Formula; Symmetry; Case; Functional; Result; lab value
InYBa2O3; No. 129; -; r2SCAN; ΔHf -2.61 eV per atom; -
VMg3S4; No. 65; -; r2SCAN; ΔHf -1.55 eV per atom; -
Ga4Co; No. 166; -; r2SCAN; V/N 16.6 Å3/atom; -
In3Ir; No. 62; -; r2SCAN; magnetic moment 0.00 μB per atom; -
Ti(HPO4)2·H2O; P21/c; -; an optimally tuned hybrid; calculated band gap 6.47 eV; -
Ba3Tb6O13; No. 11; no spin; r2SCAN; ΔHf -3.39 eV per atom; -
Nb14CsP7S14; No. 174; -; r²SCAN+rVV10; magnetic moment 0.00 μB per atom; -
MgCu2GeSe4; No. 121; hydrogen interstitial; the study of a defect (r²SCAN+rVV10, against HSE06's band edges); ΔHf of the defect at EF = E_VBM + Eg/2 in its most favorable growth limit 1.74 eV; -
Mg2WMoN4; Pmmn; (001) surface; r2SCAN; E_surf 2.52 J/m²; -
Au2Ir3Nb; No. 164; -; r2SCAN; magnetic moment 0.00 μB per atom; -
InFeRh2; No. 225; -; r2SCAN; magnetic moment 1.13 μB per atom; -
ThCu2Cs2S4; No. 58; -; HSE06; V/N 31.0 Å3/atom; -
ScRhTe; F-43m; (110) surface; r2SCAN; E_surf 1.08 J/m²; -
V2FeMgO8; No. 2; -; r²SCAN+U; magnetic moment 0.00 μB per atom; -
Zn9Ir2Ru; No. 139; -; r2SCAN; magnetic moment 0.00 μB per atom; -
Hf4Bi4Ba3K4RbO24; No. 215; neutral oxygen vacancy; r2SCAN; change in total supercell magnetisation on introducing a vacancy 0.00 μB; -
GaIn2CsSb2Te2; No. 119; neutral indium vacancy; r²SCAN+rVV10; change in total supercell magnetisation on introducing a vacancy 0.00 μB; -
Y25Al6Zr3N24; P-3m1; -; r2SCAN; magnetic moment 0.00 μB per atom; -
WMgN2; No. 194; -; RPA on RPBE's orbitals, for r²SCAN+rVV10's lowest face; surface energy in the random phase approximation 2.82 J/m²; -
CoPd2; P4/nmm; -; r2SCAN; "site magnetic moment (max.) 2.15 μB; saturation magnetisation μ_0M_s 0.72 T; Fermi-level spin polarization magnitude 63 %; energetic preference for ferromagnetism over the lowest-lying alternative ordering 5 meV per magnetic atom"; -
schafarzikite-type NiSb2O4(2 1 0) surface; -; -; r²SCAN+U; E_surf 0.50 J/m²; -
InCs2AsTe; No. 57; -; r²SCAN+rVV10, with faces that a learned potential relaxed and DFT didn't; E_f (5 nm NP, from slabs relaxed by MLIP, not DFT) -0.752 eV per atom; -
Ga4Sb2O9; No. 55; -; r2SCAN; "mass per unit volume 5.77 g/cm^3; E_hull (compound itself excluded from the hull) -2 meV per atom; cohesive energy 4.66 eV per atom"; -
V5O9; No. 12; -; r2SCAN; ΔHf -2.58 eV per atom; V5O9 (P-1): formation enthalpy = -3393 kJ/mol, or -2.512 eV/atom (powder, 298.15 K, combustion calorimetry)
TcSb2; No. 58; -; PBEsol; "mass per unit volume 8.67 g/cm^3; E_hull (compound itself excluded from the hull) 123 meV per atom; density of states at the Fermi energy 0.79 per eV per atom"; -
Hf2TaNbC4; Imma; -; r2SCAN; V/N 11.8 Å3/atom; -
Hf3Sr4Ba2O10S2; No. 139; -; r2SCAN; "mass per unit volume 6.38 g/cm^3; cohesive energy 6.42 eV per atom"; -
Ac2Pd6Si; Pmmn; -; LDA; "G-modulus 24 GPa; elastic modulus (E) 68 GPa"; -
Hf9C6As4; No. 164; -; r2SCAN; ΔHf -1.00 eV per atom; -
V2Cr2Tl3RbCl10F2; No. 1; -; r2SCAN; ΔHf -1.72 eV per atom; -
Mg4CdIn2Ga4O8(PO4)4; C2/m; -; r²SCAN+rVV10; magnetic moment 0.00 μB per atom; -
Nb6Sr2BaF20; No. 11; -; DD-r²SCANH with spin-orbit coupling; DD-r²SCANH direct–fundamental gap difference Eg,dir − Eg 0.00 eV; -